Calculated properties

With r²SCAN, we obtain for CaSnO3 in Cmcm a crystallographic density D_x of 5.602 g/cm^3, a mean nearest-neighbour distance of 2.130 angstrom, an a of 3.131 angstrom, a length of lattice vector b of 10.38 angstrom, a lattice constant c of 7.547 angstrom and a closest interatomic contact involving tin of 2.053 angstrom. As measured, CaSnO3 (perovskite type, Pnma) has a density of 5.572 g/cm³ (X-ray cell volume).
With HSE06, we obtain for Lu3InC2F4 in Cm a computed energy gap of 2.32 eV.
Calculations on ScRhAu4 in C2/m with PET-OMAD-S (machine-learned potential) (remark: without LO-TO splitting) yield an ω_max(Γ) of 226 cm^-1.
With PBEsol, we obtain for CoPdSi2 in Pmc2_1 an enthalpy of formation of -0.64 eV per atom.
Calculations on TiAgIn in P6_3/mmc with r²SCAN yield a λ_e-ph of 0.513 and a mean free path of electrons at 300 K of 2.725 nm.
Calculations on CsRbLi2Br4 in Amm2 with r²SCAN yield a cell volume per atom of 33.2 Å³ per atom.
With PBEsol, we obtain for K2PdF6 in P-3m1 an enthalpy of formation of -2.13 eV per atom. As measured, it has a formation enthalpy of -2040 kJ/mol (at 298 K, by solution calorimetry).
Calculations on SrMoF6 in C2/m (+1.5% biaxial strain in the (100) plane, other dimensions held) with LDA yield a density of states N(E) averaged over approximately E_F ± 0.2 eV of 0.925 states/eV per atom, a spin polarisation in the vicinity of the Fermi level of 100 % and a highest spin moment of any atom of 1.526 μB.
Calculations on PdSe2F in C2221 with r2SCAN-L yield a cell volume per atom of 19.3 Å³ per atom.
Calculations on LaBiO2S in P2_1/m with MACE-MPA-0 (machine-learned potential) yield a bulk modulus K of 56 GPa.
Calculations on Ga4NP3 in P-4m2 with GW (G0W0 from r2SCAN) yield a computed energy gap of 1.45 eV.
Calculations on SrCdSSe in R3m with PBEsol yield a lowest Γ-point phonon frequency excluding acoustic modes (imaginary reported as negative) of 76.53 cm^-1, an ε_∞ (isotropic average) of 7.005, a n_∞ (orientational average) of 2.647 and an optical birefringence (extraordinary minus ordinary) of -0.087.
With PBEsol, we obtain for LaTi2PdIr in I4mm a lowest Γ-point phonon frequency excluding acoustic modes (imaginary reported as negative) of 95.23 cm^-1.
With PET-OMat-S (machine-learned potential), we obtain for MgAgScTe3 in Cm (remark: without LO-TO splitting) an ω_max(Γ) of 243 cm^-1.
Calculations on K3P in P6_3/mmc with BEEF-vdW yield a computed minimum direct energy gap of 0.239 eV.
With r2SCAN-L, we obtain for L10 FePt in P4/mmm a density of states N(E) averaged over approximately E_F ± 0.2 eV of 0.656 states/eV per atom, a mean Fermi velocity ⟨v_F⟩ of 4.990 10⁵ m/s, a spin polarisation in the vicinity of the Fermi level of -46.39 % and a highest spin moment of any atom of 3.045 μB. When it is measured, the ordered moment is 2.8 μB (for Fe, by neutron diffraction, on a bulk sample).